ordered WSi<sub>0.5</sub>Ge<sub>1.5</sub> [No. 38] | RPBE | calculated band-gap energy 0.00 eV
LiAsBr4 [C2/m] | PBE+D3(BJ) | Voigt–Reuss–Hill shear modulus 9.81 GPa | VRH Young's modulus 24.70 GPa | Poisson's ratio (Voigt–Reuss–Hill average) 0.259
GaAlS<sub>3</sub> [No. 8] | SevenNet-0+D3(BJ) (machine-learned potential) | E<sub>form</sub> -0.93 eV atom⁻¹
InFeO3 [Cmcm] | PBE+U | cell volume per atom 12.2 Å^3/atom [experiment: InFeO3 (P63/mmc): volume 11.67 Å³/atom (296 K, diffraction)]
Sc<sub>2</sub>Ga<sub>2</sub>YN<sub>5</sub> [No. 119] | SevenNet-l3i5 (machine-learned potential) | Voigt–Reuss–Hill shear modulus 51.45 GPa | VRH Young's modulus 138.3 GPa | C11 240.8 GPa | C12 72.73 GPa | C13 126.7 GPa | C33 197.0 GPa
Cu<sub>2</sub>ScAlO<sub>4</sub> [No. 164] | SevenNet-l3i5 (machine-learned potential) | frequency of the lowest Γ-point optical mode (negative values denote imaginary frequencies) 61.19 cm-1
Ti<sub>2</sub>Ni<sub>2</sub>GeSi [No. 11] | r2SCAN | min. Ni–1NN distance 2.285 Å | longest center-to-vertex distance in the Ni coordination polyhedron 2.987 Å
NiCuAl<sub>2</sub> [No. 123], +0.5% (100) biaxial strain | PBE | cell volume per atom 12.7 Å^3/atom
AlGe<sub>2</sub>TaO<sub>6</sub> [No. 123] | PBEsol | calculated density 6.530 g/cm3 | mean nearest-neighbour distance 2.011 Å | a 3.861 Å | lattice parameter c 7.661 Å | Al-site bond length averaged over the 6 nearest neighbours 1.902 Å
Li<sub>2</sub>BiH<sub>5</sub> [No. 87] | LDA (remark: doubtful: the cell's symmetry or starting geometry may have kept it from a lower structure) | calculated density 3.531 g/cm3 | a 6.846 Å | lattice parameter c 4.573 Å
ordered Si<sub>1.5</sub>Ge<sub>0.5</sub>C [No. 8] | PBEsol | cell volume per atom 13.2 Å^3/atom
Cu<sub>2</sub>TlTe<sub>2</sub> [No. 139], +1% (001) biaxial strain | PET-MAD-S 1.6 (machine-learned potential) | cell volume per atom 25.0 Å^3/atom